DFT results

Bi4 Cs1 Te6 [C2/m, No. 12] was studied in HSE06+D3, where its atomic volume equals 35 Å³/atom. Measurements on it find a volume of 36.49 Å³/atom (293 K, diffraction).